Simulation summary

Compound & Symmetry & Case & Method & Result & measured \\
\hline
AlAuCaGa & Cmc2$_1$, No. 36 & - & r2SCAN meta-GGA & Au–Al nearest-neighbor distance 2.67 angstrom; Ga–Al nearest-neighbor distance 2.67 angstrom; Ca–Au nearest-neighbor distance 2.98 angstrom & - \\
BaHf$_4$Te$_8$ & R-3m, No. 166 & - & HSE06 hybrid DFT & calculated band gap E$_g$ 0.00 eV & - \\
Co$_3$SiZr$_2$ & P6$_3$/mmc, No. 194 & - & r2SCAN meta-GGA & average Bader volume of Zr 13.2 Å³; average Bader volume of Co 13.7 Å³; average Bader volume of Si 14.2 Å³ & - \\
Ag$_5$Mg$_6$Zn & P2/m, No. 10 & - & r2SCAN meta-GGA & plasma frequency 7.58 eV; RMS Fermi velocity 12.4 ×10⁵ m/s; resistivity–mean free path product (ρλ) 10.9 ×10⁻¹⁶ Ω m²; lowest plasma frequency ω$_p$ 7.40 eV; largest principal plasma frequency 7.83 eV; resistivity scaling figure of merit ρλ for the best axis 10.2 ×10⁻¹⁶ Ω m² & - \\
Fe$_2$Ni$_7$ & P-62m, No. 189 & - & r2SCAN meta-GGA & local magnetic moment on Fe 2.98 μ_B & - \\
wolframite-type MnMoO$_4$ & - & - & r2SCAN+U & average volume per atom 11.4 Å^3/atom & MnMoO4 (C2/m): volume 14.23 Å³/atom (diffraction) \\
NbPd$_2$Rh$_2$ & Cmcm, No. 63 & - & r2SCAN meta-GGA & unscreened Drude plasma energy 3.30 eV; lowest unscreened intraband plasma energy over electric-field directions 2.85 eV; lowest plasmon energy ħω_pl 9.27 eV; percentage of solar radiation absorbed by an opaque slab 34 %; T$_{vis}$ of a 10 nm film 10 %; hyperbolic window width 0.00 eV & - \\
Ag$_6$Al$_2$Y & P4/mmm, No. 123 & - & r2SCAN meta-GGA & ρ × λ (worst axis) 13.5 ×10⁻¹⁶ Ω m² & - \\
BaYb$_2$NiO$_5$ & Immm & - & r2SCAN+U & V$_{zz}$ at the Ba nucleus -11.1 ×10²¹ V/m²; quadrupole asymmetry parameter for barium 0.70; absolute value of eQV_zz/h at the barium nucleus 63.2 MHz; max. NQR freq. (Ba) 34.1 MHz; V$_{zz}$ at the Ni nucleus -12.9 ×10²¹ V/m²; quadrupole asymmetry parameter for nickel 0.03 & - \\
Mg$_3$NY$_3$ & Fd-3m, No. 227 & - & r2SCAN meta-GGA & 4d-projected local density of states at the Fermi level per eV per yttrium atom 0.78; 2p-projected local density of states at the Fermi level per eV per nitrogen atom 0.023 & - \\
CuGa$_6$Ir$_5$ & P2/m, No. 10 & - & r2SCAN meta-GGA & average volume per atom 13.9 Å^3/atom & - \\
CaRuSi$_3$ & I4mm, No. 107 & 99Ru Mössbauer spectrum & r2SCAN meta-GGA & δ$_{IS}$ (Ru, rel. to Ru metal) -0.11 mm/s; ruthenium nuclear quadrupole coupling e²Qq -0.28 mm/s; V$_{zz}$ at the Ru nucleus -3.56 ×10²¹ V/m²; quadrupole asymmetry parameter for ruthenium 0.00 & - \\
NiO$_{13}$Te$_6$ & R-3, No. 148 & - & r2SCAN+U & nickel 3d occupation number per atom 8.2; occupied Ni 3d band center relative to the valence band maximum -2.65 eV; tellurium 5s occupation number per atom 1.4; occupied Te 5s band center relative to the valence band maximum -8.27 eV; tellurium 5p occupation number per atom 1.9; occupied Te 5p band center relative to the valence band maximum -4.49 eV & - \\
PSbSr$_2$Zn & P2$_1$/m, No. 11 & - & r2SCAN+rVV10 & bulk modulus K 39 GPa & - \\
Cl$_7$In$_3$U & Cm, No. 8 & - & r2SCAN+U & magnetic moment per atom 0.18 μB per atom & - \\
PdSn4P2 & P2/m & - & r2SCAN+rVV10 & interband ε$_2$ at 0.5 eV 11; interband ε$_2$ at 0.75 eV 12; interband ε$_2$ at 1 eV 13; interband ε$_2$ at 1.25 eV 13; interband ε$_2$ at 1.5 eV 14; interband ε$_2$ at 2 eV 19 & - \\